{"formula": "CoCl", "sg": "Fm-3m", "xc": "r2SCAN+rVV10", "atomic volume [A^3/atom]": 15.3}
{"formula": "cubic Os3Ge7", "sg": "Im-3m", "xc": "GGA-PBE", "atomic volume [A^3/atom]": 17.0}
{"formula": "MgV(BO3)2", "sg": "R-3", "xc": "r2SCAN+U", "atomic volume [A^3/atom]": 8.9}
{"formula": "orthorhombic AgRaSeF", "sg": "Cmme", "xc": "HSE", "atomic volume [A^3/atom]": 25.6}
{"formula": "rhombohedral CrW8Nb", "sg": "R3m", "xc": "r²SCAN", "atomic volume [A^3/atom]": 15.7}
{"formula": "RhSb3", "sg": "Im-3", "xc": "r2SCAN+rVV10", "atomic volume [A^3/atom]": 24.9, "experiment": "volume 24.59 Å³/atom (diffraction)"}
{"formula": "tetragonal RhBaSF", "sg": "P4/nmm", "xc": "GGA-PBE", "atomic volume [A^3/atom]": 19.7}
{"formula": "monoclinic MnAgO2", "sg": "C2/m", "xc": "r2SCAN+U", "atomic volume [A^3/atom]": 12.6}
{"formula": "trigonal IrHf", "sg": "P31m", "xc": "r²SCAN", "atomic volume [A^3/atom]": 17.6}
{"formula": "Ca5Ge3H", "sg": "I4/mcm", "xc": "r²SCAN", "atomic volume [A^3/atom]": 23.9}
{"formula": "orthorhombic Rh2Si", "sg": "Pnma", "xc": "r²SCAN", "atomic volume [A^3/atom]": 13.1}
{"formula": "cubic Al6CoEuLa", "sg": "F-43m", "xc": "GGA-PBE", "atomic volume [A^3/atom]": 19.5}